Na2H2OS in Pm, -0.8% uniaxial strain along [001] / PBEsol / calculated smallest valence-to-conduction band gap at the same k-point: 3.107 eV
K2S in Fm-3m / r2SCAN+D3(BJ) / calculated smallest valence-to-conduction band gap at the same k-point: 3.037 eV
Al4GaP4Sb in #8 / PBE / calculated smallest valence-to-conduction band gap at the same k-point: 0.692 eV
Sn2ZnO3 in #35, pressurized to 6 GPa / r2SCAN+D3(BJ) (remark: doubtful: the gap is so narrow that the bands may be crossed or inverted) / calculated smallest valence-to-conduction band gap at the same k-point: 0.975 eV
InGaN2 in #166, pressurized to 4 GPa / HSE06@PBE / calculated smallest valence-to-conduction band gap at the same k-point: 1.803 eV; vs observed: In0.5Ga0.5N (alloy, wurtzite, P63mc): band gap = 1.75 eV (film, 295 K, optical absorption)
ScInN2 in P-3m1 / HSE06 / calculated smallest valence-to-conduction band gap at the same k-point: 2.285 eV
Ge2SeTe in #8, +1.5% strain applied along the [010] axis / HSE06@PBE / calculated smallest valence-to-conduction band gap at the same k-point: 0.944 eV
TlScF4 in P4/mmm, +2% uniaxial strain along [001] / PBEsol / calculated smallest valence-to-conduction band gap at the same k-point: 4.405 eV